Compound & Space group & System & Theory & Remark & Result & experiment \\
\hline
CdPbO2 & P4mm & - & DFT-LDA & - & volume 17 Å³/atom & - \\
monoclinic HNaO & - & -1% (001) biaxial strain & r2SCAN meta-GGA & doubtful & hole mass (harmonic mean over directions) 1.486 m_e & - \\
wurtzite MgSe & P6$_3$mc, No. 186 & - & PBE+D3(BJ) & without LO-TO splitting & top optical phonon 298 cm-1 & - \\
Ca$_2$N$_3$V & C2/c, No. 15 & at 6 GPa & DFT (PBEsol) & - & volume 13 Å³/atom & Ca2N3V (C2/c) at ambient pressure: volume 14.09 Å³/atom (293 K, diffraction) \\
alpha-Li$_2$O & - & (111) biaxial strain, ε$_∥$ = +2%, ε$_⊥$ = 0 & HSE06@PBE & - & calculated band gap 6.6 eV & unstrained Li2O (Fm-3m): band gap 8.0 eV \\
K2Ag2SiGeO6 & C2 & - & DFT (PBEsol) & - & energy of formation -1.6 eV/atom & - \\
2H-AlN & - & +1.5% (0001) biaxial strain & LAK & - & volume 11 Å³/atom & unstrained AlN (P63mc): volume 10.43 Å³/atom (diffraction) \\
BiNaO$_6$Ti$_2$ & C2/m, No. 12 & +1% (100) biaxial strain & DFT (PBE) & - & volume 16 Å³/atom & - \\